Computed values

We ran PET-OMat-S (machine-learned potential) on BaTe3 (barium tritelluride) [P-421m] and found that its bulk modulus B0 is 30 GPa.
We ran SevenNet-0 (machine-learned potential) on MgZnHf2O6 [R3] and found that its bulk modulus B0 is 152 GPa.
We ran PET-OMat-S+D3(BJ) (machine-learned potential) on Hf3Si3N8 [R-3m] and found that its bulk modulus B0 is 232 GPa.
When Cd4SnS6 [Cc] is calculated with PET-OMat-S+D3(BJ) (machine-learned potential), the bulk modulus B0 is 37 GPa.
When B3 titanium mononitride is calculated with revPBE, the bulk modulus B0 is 190 GPa. In experiments on TiN (rock-salt, Fm-3m), the bulk modulus is 318 GPa.
We ran rVV10 on CuBr2 (cupric bromide) [C2/m] (at 3 GPa) and found that its bulk modulus B0 is 44 GPa.
When PdSb3 [Im-3] is calculated with SevenNet-0 (machine-learned potential), the bulk modulus B0 is 64 GPa.
We ran GFN1-xTB (tight binding) on In3P2As [Pmn21] and found that its bulk modulus B0 is 62 GPa.
When PbS [I4/mmm] is calculated with r2SCAN+rVV10, the bulk modulus B0 is 61 GPa. When PbS (Fm-3m) is measured, the bulk modulus is 52.9 GPa.
When CdMnO2 [R-3m] is calculated with MACE-MPA-0 (machine-learned potential) (remark: not the ground state), the bulk modulus B0 is 147 GPa.
When Fe3Pd5 [Pm] is calculated with EAM (force field), the bulk modulus B0 is 176 GPa.
When MoP (molybdenum monophosphide) [I41md] is calculated with PET-OMAD-S (machine-learned potential), the bulk modulus B0 is 220 GPa. In experiments on MoP (WC-type hexagonal, P-6m2), the bulk modulus is 213 GPa (powder, 300 K, high-pressure synchrotron XRD).
We ran PBEsol on HfSi [Cmmm] (on the lattice of TiSi) and found that its bulk modulus B0 is 265 GPa.
When Cu3In2AlO6 [C2/m] is calculated with SevenNet-0 (machine-learned potential), the bulk modulus B0 is 136 GPa.
When Zn3Te2S [Cmc21] is calculated with MACE-MPA-0+D3(BJ) (machine-learned potential), the bulk modulus B0 is 56 GPa.
When cubic SrZrO3 [Pm-3m] is calculated with PET-OMAD-S (machine-learned potential), the bulk modulus B0 is 157 GPa. In experiments on SrZrO3 (Pnma), the bulk modulus is 157 GPa (powder, quoted from McKnight et al. and Knight and Bull).
We ran PBEsol on CaMg2As2 [P-3m1] and found that its bulk modulus B0 is 53 GPa.
We ran PET-OMAD-S (machine-learned potential) on alpha-gallium(III) nitride and found that its bulk modulus B0 is 182 GPa. Experiment gives it a bulk modulus of 193 GPa (hexagonal, Voigt average of measured single-crystal stiffnesses).
We ran MEAM (force field) on MnFe4 [I4/mmm] (remark: doubtful: it relaxed to a cell whose proportions differ from the given one's by over 8%) and found that its bulk modulus B0 is 164 GPa.
When LaAg [Pm-3m] is calculated with PET-OMAD-S (machine-learned potential), the bulk modulus B0 is 56 GPa. When it is measured, the bulk modulus is 48.9 GPa (270 K, from measured elastic constants).
When Cs2SeBr3I3 [R3m] is calculated with SevenNet-l3i5 (machine-learned potential), the bulk modulus B0 is 7 GPa.
We ran r2SCAN+rVV10 on HfSnS4 [P-3m1] and found that its bulk modulus B0 is 38 GPa.
When LaLuAl2O6 [P4/mmm] is calculated with SevenNet-0 (machine-learned potential), the bulk modulus B0 is 198 GPa.
We ran MACE-MPA-0 (machine-learned potential) on GeV2C2Sn [P3m1] and found that its bulk modulus B0 is 105 GPa.